CaGaAlSe4 (space group Cmcm) | r2SCAN | volume 26.4 Å³/atom
BrCl2Cs2Cu2I (space group Amm2), uniaxial strain ε = +1.5% along [001] | PBEsol | volume 30.6 Å³/atom
F6K2LuNa (space group I4/m) | r²SCAN+SOC | volume 15.9 Å³/atom
MgTaNi2 (space group P4/mmm) | LDA | volume 14.0 Å³/atom
LuPb (space group Cmcm) | r²SCAN+SOC | volume 27.2 Å³/atom
zinc indium telluride (space group I-4) | PET-OMat-S (machine-learned potential) | volume 35.3 Å³/atom
cuprous fluoride (space group I4/mmm) | r²SCAN+rVV10 | volume 11.4 Å³/atom
BaCu2GeS4 (space group P3121), biaxially strained by +1.6% in the (0001) plane | r2SCAN | volume 22.1 Å³/atom; vs measured: unstrained BaCu2GeS4 (P31): volume = 21.65 Å³/atom (diffraction)